Calculated properties

According to MACE-MPA-0 (machine-learned potential), ZnZr5 (P-62m, No. 189) (+2.25% shear, axes [1-100] and [11-20]) (remark: without LO-TO splitting) has a highest zone-center phonon of 153 cm-1.
According to LDA, dicobalt boride (I4/mcm, No. 140) (biaxially strained by +1.6% in the (001) plane) has a magnetic moment of 0.56 μB/atom. When Co2B (I4/mcm) is measured, the net moment is 0.54 μB/atom (at a low temperature, by magnetometry, on a single crystal).
At the r²SCAN level, CoGdSi (P4/nmm, No. 129) shows a density of states within about 0.2 eV of the Fermi level of 0.538 states/eV per atom, a spin polarisation near the Fermi level of -12.04 % and a largest spin moment on one atom of 7.213 μB.
According to HSE03, GaCuMg4 (I422, No. 97) (biaxially strained by -3% in the (100) plane) (remark: doubtful) has an energy relative to the unstrained cell of 2.474 meV/atom.
At the SevenNet-l3i5 (machine-learned potential) level, 15R-SiC (R3m) (+1.6% uniaxial strain along [11-20], other dimensions held) (remark: without LO-TO splitting) shows a highest zone-center phonon of 887 cm-1. Experiment gives unstrained SiC (15R, R3m) a highest zone-centre phonon of 965 cm⁻¹ (Raman).
At the BEEF-vdW level, CuCsTe (P63/mmc, No. 194) shows an electron effective mass of 0.10 m_e.
At the HSE06 level, Ba2CuAgN (P4/mmm) shows a calculated band gap of 0.00 eV.
According to PBEsol+DMFT, RhGe2 (Fm-3m) has a calculated band gap of 0.00 eV.